Simulation summary

- Ag2TaV2S6 (space group P-1): DFT-r2SCAN volume 20 Å³/atom
- Ba2InBi2 (space group Cmc21): r²SCAN+rVV10 volume 42 Å³/atom
- Na3MgCo2O6 (space group C2): r²SCAN+U energy offset ΔE to the next same-spin valence band 0.03 eV
- TaAuZn2 (space group P4/mmm): DFT-r2SCAN electric field gradient Vzz at Ta 20.1 ×10²¹ V/m², tantalum electric field gradient (EFG) asymmetry parameter 0.00, absolute value of eQV_zz/h at the tantalum nucleus 1541 MHz, highest pure quadrupole resonance frequency of tantalum 330 MHz, electric field gradient Vzz at Zn -1.91 ×10²¹ V/m², zinc electric field gradient (EFG) asymmetry parameter 0.00
- C12H10N4O3 (space group P-1): r²SCAN+rVV10 shifted to the HSE06 gap n(589 nm) nearly ⊥ bc 1.56, refractive index n at 34° from [010] (λ = 589 nm) 2.10, index of refraction at 589 nm for light polarized 42° from the c-axis 2.17
- CrNi14Ir (space group Amm2): DFT-r2SCAN smallest nickel–nickel separation d_min 2.46 angstrom, minimum chromium–iridium bond distance d_min 2.48 angstrom
- Ba3Pd3Zn (space group Cmcm): DFT-r2SCAN real dielectric function ε1(633 nm) -0.74, imaginary dielectric function ε2(633 nm) 12
- BaScTe2F (space group P4/mmm): r²SCAN+rVV10 energy offset between the first and second valence bands 0.47 eV
- MnPd4Bi (space group C2/m): DFT-r2SCAN minimum manganese–palladium bond distance d_min 2.80 angstrom, minimum palladium–bismuth bond distance d_min 2.81 angstrom, smallest palladium–palladium separation d_min 2.82 angstrom
- RhPSe (space group P2_13): DFT-r2SCAN electric field gradient Vzz at Rh -4.51 ×10²¹ V/m², rhodium electric field gradient (EFG) asymmetry parameter 0.00, electric field gradient Vzz at P 9.36 ×10²¹ V/m², phosphorus electric field gradient (EFG) asymmetry parameter 0.00, electric field gradient Vzz at Se 16.7 ×10²¹ V/m², selenium electric field gradient (EFG) asymmetry parameter 0.00
- TaV2Ga (space group P4/mmm): DFT-r2SCAN Ta 5d partial density of states at the Fermi level per eV per Ta atom 0.38, V 3d partial density of states at the Fermi level per eV per V atom 0.32, Ga 4s partial density of states at the Fermi level per eV per Ga atom 0.001, Ga 4p partial density of states at the Fermi level per eV per Ga atom 0.030
- AsSe6IF6 (space group P2/c): r²SCAN+rVV10 volume 22 Å³/atom; vs measured: volume = 22.54 Å³/atom (diffraction)